Simulation summary

Task: estimate the SevenNet-0 (machine-learned potential) result for intermetallic TiZr2Al [R-3m, #166] (uniaxially strained by +1.6% along [11-20]).
Answer: V/N 20.1 Å3/atom

Q: What does HSEsol give for the indium gallium aluminum arsenide InGa2AlAs4 [R3m, #160]?
A: The theoretical E_gap is 0.74 eV.

Q: What does PET-OMat-S (machine-learned potential) give for HfZr3Au6In6 [I-42m] (-2.4% biaxial strain in the (001) plane)?
A: The V/N is 20.2 Å3/atom.

Q: What does DFT-PBEsol give for intermetallic Fe2Co3Ni3 [P-4m2, #115] ((001) in-plane biaxial strain of -1.6%)?
A: The V/N is 10.4 Å3/atom.

Task: estimate the DFT-PBEsol result for Hg4Mg2Se3Te3 [P3m1, #156].
Answer: mass per unit volume 6.552 g/cc, average nearest-neighbor distance 2.678 angstrom, unit cell dimension a 4.451 angstrom, c 21.72 angstrom and average of the 4 shortest interatomic distances from the Hg site 2.740 angstrom

Q: What does DFT-PBE give for intermetallic Ca8Rh2Co3 [Pm-3m, #221]?
A: The magnetic moment is 0.00 μ_B/atom.

Task: estimate the DFT-PBEsol result for a sheet of Ba3SnO4 (remark: doubtful).
Answer: ionization energy 3.56 eV

Q: What does DFT (r2SCAN) give for the barium yttrium indium selenide Ba2YInSe5 [Cmc2_1, #36]?
A: The directional harmonic mean hole mass ⟨1/m_h*⟩⁻¹ is 0.582 m_0.

Q: What does hybrid DFT (HSE06) give for epsilon-iron monosilicide (remark: doubtful: the step to a band edge, which was taken from another method's bands, may not hold here)?
A: The theoretical lowest direct band-gap energy E_dir is 1.431 eV.
In experiments on it, the smallest direct gap is 0.07 eV (cubic FeSi (B20), single crystal, 7 K, spectroscopic ellipsometry).

Task: estimate the DFT-PBEsol result for I3La5Si5 [C2/m, #12] ((001) in-plane biaxial strain of -3%).
Answer: DOS near E_F (about ±0.4 eV) 0.373 states/eV per atom, energy difference ΔE with respect to the unstrained lattice 12.98 meV atom⁻¹ and mean in-plane stress (negative in compression) -2.511 GPa

Task: estimate the PBE+D3(BJ) result for gamma-gallium monoselenide ((0001) in-plane biaxial strain of +1.5%) (remark: without LO-TO splitting).
Answer: highest optical phonon frequency at Γ 303 1/cm
As measured, unstrained GaSe (γ, R3m) has a highest zone-centre phonon of 307.4 cm⁻¹ (single crystal, 298 K, A1 mode, Raman scattering).

Task: estimate the DFT-PBE result for NiAs-type manganese monoselenide [P6_3/mmc, #194] (uniaxially strained by -1% along [1-100]).
Answer: minimum optical phonon frequency ω_min at the Γ point (imaginary modes negative) 81.26 1/cm

Q: What does DFT-PBEsol give for scotlandite (lead sulphite) (uniaxially strained by -2% along [001])?
A: The maximum first-shell S–neighbour separation r_max is 1.542 angstrom and the avg. transverse strain ε_T is 0.486 %.

Q: What does DFT (LDA) give for silicon diphosphate (SiP2O7) [P6_3/m, #176]?
A: The heat of formation is -2.61 eV atom⁻¹.

Q: What does DFT-PBEsol give for WTaAg2 [Imm2] (at 12 GPa) (remark: doubtful: the cells may differ in a second way, such as a distortion that only some of them made, so their differences needn't come from the stated change)?
A: The V/N is 15.9 Å3/atom.

Q: What does DFT (LDA) give for the zinc cadmium lead oxide ZnCdPbO3 [P4mm, #99] (pressure: 6 GPa)?
A: The V/N is 13.2 Å3/atom.

Task: estimate the DFT-PBE result for CsCl-type TiZn.
Answer: V/N 15.6 Å3/atom

Task: estimate the DFT-PBEsol result for tetragonal LiO2Y (remark: without LO-TO splitting).
Answer: highest optical phonon frequency at Γ 505 1/cm

Task: estimate the PET-OMAD-S+D3(BJ) (machine-learned potential) result for In2Al5PAs6 [Cm] (+3.6% shear strain between [100] and [010]).
Answer: energy difference ΔE with respect to the unstrained lattice 2.350 meV atom⁻¹ and shear stress component 0.910 GPa

Q: What does DFT-PBE give for dilithium carbonate (Li2CO3) [C2/m, #12]?
A: The electron effective mass is 1.68 m_0.

Q: What does DFT (LDA) give for GeS7SeSn3 [P3m1, #156] (remark: doubtful: the gap is so narrow that the bands may be inverted)?
A: The directional harmonic mean hole mass ⟨1/m_h*⟩⁻¹ is 0.851 m_0.

Q: What does hybrid DFT (HSE06) give for magnesium chromite (MgCr2O4) [I4_1/amd, #141] ((001) in-plane biaxial strain of +3%)?
A: The theoretical E_gap is 4.40 eV.
When MgCr2O4 (Fd-3m) is measured, the band gap is 3.47 eV (nanostructure, UV-vis absorbance).

Task: estimate the DFT (r2SCAN) result for BC3Mo6 [Amm2, #38].
Answer: unit cell dimension a 2.980 angstrom, b lattice parameter 8.726 angstrom, c 8.538 angstrom, mass per unit volume 9.311 g/cc and average nearest-neighbor distance 2.262 angstrom

Q: What does DFT-PBEsol give for the strontium manganese titanium selenide SrMnTiSe4 [Imma, #74] ((001) in-plane biaxial strain of +1.5%)?
A: The unit cell dimension a is 7.812 angstrom, the b lattice parameter is 8.028 angstrom, the c is 11.34 angstrom, the mass per unit volume is 4.730 g/cc, the average nearest-neighbor distance is 2.567 angstrom and the shortest Ti nearest-neighbour distance is 2.532 angstrom.